akimotoite (MgSiO3): calculated and measured properties

Highest zone-center phonon (calculated without LO-TO splitting): calculated: r²SCAN+D3(BJ) 809.6 cm⁻¹; PET-OMat-S (machine-learned potential) 761.5 cm⁻¹; HSE06 803.9 cm⁻¹; BLYP 747 cm⁻¹; r2SCAN 797 cm⁻¹; PBE 758.6 cm⁻¹; r²SCAN+rVV10 802.1 cm⁻¹; PET-OMAD-S (machine-learned potential) 774 cm⁻¹; PW91 766.4 cm⁻¹; LDA 793.4 cm⁻¹; rigid-ion Morse (force field) 918.6 cm⁻¹; PBEsol 776 cm⁻¹; MACE-MPA-0 (machine-learned potential) 751.9 cm⁻¹; rev-vdW-DF2 772.2 cm⁻¹ | measured: 802 cm⁻¹ (powder, 293 K, Raman spectroscopy)
Shear modulus: calculated: PET-OMAD-S (machine-learned potential) 124.7 GPa; HSE06 133 GPa; r2SCAN 134 GPa; vdW-DF3-opt2 125 GPa; PBE 117 GPa; LDA 133.7 GPa; r²SCAN+rVV10 137 GPa; rVV10 117 GPa; r²SCAN+D4 137 GPa; revTPSS 127 GPa; PBEsol 125.8 GPa; PBE0 133 GPa; PET-OMat-S (machine-learned potential) 118.3 GPa; MS2 134 GPa | measured: 132 GPa (single crystal, Brillouin spectroscopy at room conditions); 130 GPa (Brillouin scattering); 131 GPa (single crystal, Brillouin spectroscopy)
Poisson's ratio: calculated: revTPSS 0.24; PBE+D3 0.241; BEEF-vdW 0.238; SCAN 0.237; HSE06 0.242; PBE0 0.242; rVV10 0.245; r²SCAN+rVV10 0.239; PBE 0.242; B3LYP 0.243; vdW-DF3-opt2 0.24; PET-MAD-S 1.6+D3(BJ) (machine-learned potential) 0.228; vdW-DF2 0.244; r2SCAN 0.238 | measured: 0.24 (akimotoite)